Calculated properties

SiSn (space group R-3m) | PET-OMAD-S (machine-learned potential) | shear modulus (Hill average) 27.02 GPa | Young's modulus (Hill average) 70.04 GPa | elastic constant C11 98.77 GPa | elastic constant C12 40.79 GPa | elastic constant C13 32.96 GPa | elastic constant C33 104.8 GPa
Bi1 Ga2 Lu1 O6 (space group P4/mmm) | HSE06@PBE | calculated smallest direct gap 3.799 eV
Ba2BiTaO6 (space group C2/m) | HSE06+D3(BJ)-ATM | calculated smallest direct gap 3.548 eV; vs experiment: Ba2BiTaO6 (R-3): band gap 3.2 eV (film, 40 nm, optical absorption)
Mg1 O6 Re1 Sr2 (space group Fm-3m) | DFT (r2SCAN) | bulk modulus 147 GPa
Fe2 O18 P6 Rb1 (space group P-1) | PBE+U | volume 14.9 Å³/atom
Sc2B3N5 (space group C2) | PET-MAD-S 1.6 (machine-learned potential) | volume 8.8 Å³/atom
Ca4 O6 Pd1 (space group R-3c), -1.2% equibiaxial strain in (0001) | DFT (r2SCAN) | lattice constant a 9.187 Å | lattice constant c 11.31 Å | density 4.373 g/cm³ | mean distance to the nearest neighbour 2.158 Å | shortest distance from Pd to its first shell of neighbours 2.018 Å | longest distance from Pd to its first shell of neighbours 2.018 Å
PtPdSe4 (space group P21/c), -0.8% uniaxial strain along [001] | DFT (PBEsol) | energy relative to the unstrained cell 0.809 meV/atom | uniaxial stress, positive in tension -1.425 GPa